Calculated properties

Crystal; Space group; Case; experiment; Functional; Remark; Calculated band gap Eg [eV]
Cs3IO5; Cmcm; -; -; HSE; -; 4.07
bismuth orthoarsenate; I41/a, #88; -; -; HSE; -; 4.29
KBr3; R-3m; -; -; HSE06+D3; -; 3.07
La3Ge2Br3; C2/m, #12; -; -; r2SCAN+rVV10; -; 0.00
CsK2CuSi4; Ama2, #40; -; -; GGA-PBEsol; -; 1.15
KSn4(PO4)3; F-43c, #219; -; -; HSE; -; 4.83
argentic oxide; P42/mmc, #131; no spin; AgO (P21/c): band gap 1.1 eV (upper end of a quoted experimental range); r²SCAN; -; 0.16
BaIrGe2Sb; I4mm, #107; -; -; r²SCAN; -; 0.00
orthorhombic calcium titanium trioxide; Pnma, #62; -; band gap 3.5 eV (approximate value); HSE; -; 3.92
Hg8Sb3O4F15; P-1, #2; -; -; HSE; -; 2.53
Ba4N2BrF; R-3m, #166; -; -; HSE; -; 1.88
NaSnN; P63mc, #186; -; -; HSE; -; 1.74
molybdenum(IV) selenide; P63/mmc, #194; -; band gap 1.09 eV (indirect); HSE06+D3; -; 1.12
CaPb3F8; Pm-3m, #221; -; -; DD-RSH-CAM with spin-orbit coupling; -; 7.23
RbBr3; P21; -; -; G0W0 with spin-orbit coupling; -; 4.40
Na4P2Se6; Cmce, #64; -; -; HSE; -; 2.92
Li3AuS2; Ibam, #72; -; -; HSE; -; 2.80
cadmium monoxide; P42/mnm, #136; -; CdO (Fm-3m): band gap 0.8 eV; HSE; -; 1.10
PbZn2PI3; Pm; -; -; HSE; -; 2.22
KSn3SbTe5; R3m, #160; -; -; HSE; -; 0.44
NaGaH4; I41/a; -; -; HSE; -; 4.90
AgAuO3; Cc; -; -; HSE; -; 1.68
RbNa2Nb3O9; Cm, #8; -; -; r2SCAN+rVV10; -; 2.56
MgTa2S4; Imm2, #44; -; -; GW (G₀W₀@r2SCAN); -; 0.61
BaMgGeS4; I-4, #82; -; -; HSE; -; 3.53
NaLaMgWO6; P21, #4; -; -; HSE; -; 4.75
NaYCr2O8; I-4m2, #119; -; -; an optimally tuned hybrid with spin-orbit coupling; -; 4.21
ThMn4As4; P2/m; -; -; r²SCAN; -; 0.00
BaAg2Te2; C2/m, #12; -; -; r²SCAN; -; 1.37
DySCl; Pmmn, #59; -; -; HSE; 4f levels left out; 3.79
RbIn(OH)4; C2, #5; -; -; HSE; -; 5.12
HgIn2Se2; P-6m2; -; -; HSE; -; 1.28